First-principles data

| Compound | Symmetry | Case | Functional | Remark | Result | experiment |
|---|---|---|---|---|---|---|
| Sc6N5 | C2/m | - | r2SCAN | - | volume 12.6 Å3/atom | - |
| RuIn2 | Fddd | (111) surface | r2SCAN | - | surface energy γ 1.08 J m⁻² | - |
| orthorhombic ZnGaAlO4 | Cmcm | (100) facet | r2SCAN | - | surface energy γ 1.07 J m⁻² | - |
| tetragonal MgCdZn2Te4 | I-42m | - | r2SCAN | - | formation energy per atom -0.68 eV atom⁻¹ | - |
| ilmenite-type TiSnO3 | R-3 | - | HSE06 | - | theoretical energy gap 1.91 eV | band gap = 1.82 eV (powder, diffuse reflectance) |
| monoclinic Ba8Ca7La8Bi8SnO48 | C2/m | - | r2SCANh | - | mass density 6.84 g/cm^3; energy relative to the most stable decomposition products 53 meV/atom | - |
| hexagonal CeOs3B2 | P6/mmm | - | r2SCAN | - | mass density 15.11 g/cm^3; energy relative to the most stable decomposition products 42 meV/atom; cohesive energy (E_coh) 7.19 eV atom⁻¹; DOS at the Fermi level 0.68 per eV per atom | - |
| rhombohedral InP3 | R-3m | - | r2SCAN+rVV10 | - | formation energy per atom -0.15 eV atom⁻¹ | - |
| orthorhombic YCoNi | Imma | (031) facet | r2SCAN | - | surface energy γ 1.60 J m⁻² | - |
| hexagonal Ti2P | P-62m | (10-10) facet | r2SCAN | on (10−10), nearest to Ti | activation barrier E_a for H2O(ads) dissociation calculated with the r2SCAN functional 0.10 eV; r²SCAN transition state energy for dissociative chemisorption of H2O -0.862 eV | - |
| rhombohedral FeCo3Ni3 | R3m | - | r2SCAN | - | magnetization M 1.49 μB/atom | - |
| Rb16MnFe15F48 | Fmmm | - | HSE06 | the magnetic order is undecided | site magnetic moment (max.) 4.25 μ_B; μ_0M_s 0.01 T; energy gain of the FM state over the most stable alternative spin configuration -32 meV per magnetic atom | - |
| monoclinic HgAu2GeSeS3 | Cm | (010) facet | the study of adsorption in HSE06+D4 (starting from r2SCAN's structures) | - | ΔE_ads(CO) at the HSE06-D4 level -0.29 eV | - |
| monoclinic HfTi4N4 | C2/m | - | r2SCAN | - | volume 11.1 Å3/atom | - |
| FeGa2Se4 | P-42m | - | r2SCAN | - | modulus of elasticity in shear 26 GPa; Young's modulus 67 GPa | - |
| tetragonal In2SnTe | I-42d | - | HSE06+D3 | - | theoretical energy gap 0.54 eV | - |